Formula	Space group	Case	Method	Remark	Result	experiment
molybdenum niobium selenide MoNbSe$_{4}$	#187	neutral vacant selenium site (next to 3 Mo), 24-atom cell, from the pure elements	PET-OMat-S (machine-learned potential)	doubtful: it includes the strain energy of another functional's geometry	formation energy 3.08 eV	-
A15 Nb$_{3}$Ga	-	-	r²SCAN+SOC	-	electronic DOS in a window of about ±0.4 eV centered on the Fermi energy 1.186 states/eV per atom	-
calcium molybdate	#88	tantalum atom occupying a molybdenum lattice site, 25% Ta	PBEsol	-	calculated max. energy gap near E$_{F}$ 3.260 eV; calculated highest occupied to lowest unoccupied eigenvalue gap 0.000 eV	undoped CaMoO4 (I41/a): band gap 3.87 eV (powder, optical band gap)
ordered Ge$_{0.5}$Si$_{2.5}$N$_{4}$	#6	neutral interstitial germanium, 28-atom cell	PBEsol	-	greatest distance moved by any host atom 0.149 Å	-
Na2ZnGeO4	C2/m	(010) surface, 6.1 Å film	HSE06@PBE	-	calculated direct band gap 4.166 eV	-
beta-NaFeO2-type zinc germanium nitride	-	(100) facet, 10.9 Å film	PBEsol	-	conduction band minimum below the vacuum level 4.42 eV	-
titanium tantalum vanadium silicide Ti$_{2}$TaVSi$_{4}$	#47	-	PET-OMat-S (machine-learned potential)	-	mean atomic volume 14.6 Å^3/atom	-
niobium titanium oxide NbTiO$_{4}$	#65	(100) facet, 13.2 Å film	PBE	-	electronic DOS in a window of about ±0.2 eV centered on the Fermi energy 0.470 states/eV per atom	-
ordered Na$_{1.5}$Li$_{1.5}$Sb	#156	(11-20) facet, 12.7 Å film	PBE	-	calculated direct band gap 0.748 eV	-
ordered Cs$_{0.5}$K$_{0.5}$AgO	#71	-	MACE-MPA-0 (machine-learned potential)	-	E$_{form}$ -0.87 eV per atom	-
zinc-blende tin carbide	#216	(110) facet, 7.1 Å film, hydrogen-capped	WC	doubtful: it includes the strain energy of another functional's geometry	surface energy γ relative to the bulk crystal and gas-phase H$_{2}$ -0.302 J/m2	-
Nb-Bi compound NbBi	#109	(110) facet, 4.1 Å film	WC	doubtful: it includes the strain energy of another functional's geometry	specific surface energy 0.97 J/m2	-
cesium graphite	#191	(10-10) facet, 12.9 Å film	PBEsol	-	average distance from each atom to its closest neighbor 1.624 Å; separation of the film's two opposite outermost atomic planes 13.62 Å; minimum interatomic distance 1.427 Å	-
calcium magnesium silicide	#62	neutral magnesium on the silicon site, 24-atom cell, from the pure elements	optB88-vdW	doubtful: it includes the strain energy of another functional's geometry	formation energy 2.45 eV	-
lanthanum yttrium aluminum oxide LaY$_{2}$AlO$_{6}$	#146	-	r2SCAN	-	a-axis lattice constant 5.637 Å; cell length c 14.77 Å	-
Sb$_{2}$Te$_{2}$S	-	atomically thin sheet	LDA	-	E$_{form}$ -0.06 eV per atom	-
lanthanum palladium antimonide LaPd$_{2}$Sb$_{2}$	#129	potassium atom occupying a lanthanum lattice site, 1 in 6	LDA	-	electronic DOS in a window of about ±0.4 eV centered on the Fermi energy 0.416 states/eV per atom	-
Ba3Al3SiGe2	R32	-	r2SCAN	-	mean atomic volume 28.2 Å^3/atom	-
copper chromium disulfide	#160	tin atom occupying a chromium lattice site, 1 in 7	r2SCAN	-	total magnetization of the cell 17 μB; largest atomic spin magnetic moment 3.013 μB	-
AlB2-type yttrium diboride	#191	(11-20) facet, 11.5 Å film	r2SCAN	-	electronic DOS in a window of about ±0.2 eV centered on the Fermi energy 0.347 states/eV per atom	-
monoclinic Zn2Cd4SeSTe4	C2, monoclinic	-	PBE+D3+U	-	hole effective mass m$_{h}$* harmonically averaged over directions 0.201 m₀	-
ordered In$_{0.6}$Al$_{0.4}$P	#8	antimony atom occupying a phosphorus lattice site (site 4 of 5), 1 in 15	HSE06	-	calculated max. energy gap near E$_{F}$ 1.513 eV; calculated highest occupied to lowest unoccupied eigenvalue gap 1.513 eV	In0.6Al0.4P (alloy, P63mc): band gap 2.23 eV (nanostructure, 300 K, photoluminescence)
Na$_{4}$ZrCO$_{6}$	#5	(100) facet, 9.3 Å film	PET-MAD-S 1.6 (machine-learned potential)	-	specific surface energy 0.57 J/m2	-
TaW$_{3}$S$_{6}$Te$_{2}$	#156	antimony atom occupying a tellurium lattice site (9-fold site), 1 in 6	optB88-vdW	-	electronic DOS in a window of about ±0.4 eV centered on the Fermi energy 0.200 states/eV per atom	-
ordered Hf$_{0.75}$Ti$_{0.25}$O$_{2}$	#121	neutral interstitial fluorine atom, 24-atom cell, from the pure elements	SevenNet-0 (machine-learned potential)	-	formation energy 0.52 eV	-
NaCl-type tin antimonide	-	-	PBEsol	-	mean atomic volume 28.3 Å^3/atom	volume 28.79 Å³/atom (diffraction)
InAlAs2	Cm	-	GW (G0W0@PBE)	-	calculated band-gap energy 1.26 eV	-
Pt4SiGe3	Pm	-	PBEsol	-	E$_{form}$ -0.56 eV per atom	-
baddeleyite-type hafnia	-	(010) facet, 7.7 Å film	HSE06@PBE	-	calculated band-gap energy 3.35 eV	bulk HfO2 (monoclinic, P21/c): band gap 5.8 eV
magnesium zinc cadmium oxide Mg$_{4}$Zn$_{2}$CdO$_{7}$	#12	-	PBEsol	-	calculated band-gap energy 1.55 eV	-
hafnium zirconium nitride HfZr$_{2}$N$_{3}$	#12	(010) facet, 9.6 Å film	optB88-vdW	-	work function Φ 3.38 eV	-
gold beryllium antimonide AuBeSb	#36	-	PBEsol	-	a-axis lattice constant 4.342 Å; b-axis lattice constant 7.521 Å; cell length c 7.202 Å	-